Calculated properties

When rock-salt indium nitride is calculated with DFT-PBE, the volume per atom is 13.0 Å3/atom. In experiments on InN (P63mc), the volume is 15.39 Å³/atom (diffraction). We ran DFT (LDA) on K$_2$SeO (P6$_3$mc, no. 186) (+0.8% [0001] uniaxial strain) and found that its volume per atom is 22.9 Å3/atom. When In$_2$B$_3$As$_5$ (Fmm2, no. 42) (under 0.5 GPa) is calculated with DFT (LDA), the volume per atom is 18.0 Å3/atom. We ran SevenNet-l3i5 (machine-learned potential) on ordered Mg$_{0.5}$Zn$_{0.5}$O (P4/mmm, no. 123) and found that its volume per atom is 9.9 Å3/atom. When TaPbSe$_2$ (P$\bar{6}$m2, no. 187) (-3% [11$\bar{2}$0] uniaxial strain) is calculated with DFT (LDA), the volume per atom is 22.8 Å3/atom. In experiments on unstrained TaPbSe2 (P-6m2), the volume is 23.96 Å³/atom (diffraction). When ScGaO$_3$ (R3c, no. 161) is calculated with optB88-vdW, the volume per atom is 11.0 Å3/atom. We ran PET-OMAD-S (machine-learned potential) on LiCuB$_2$C$_2$ (Imm2, no. 44) and found that its volume per atom is 8.1 Å3/atom. When Lu$_3$Al$_5$VO$_{14}$ (P321, no. 150) is calculated with PBE+U, the volume per atom is 11.2 Å3/atom.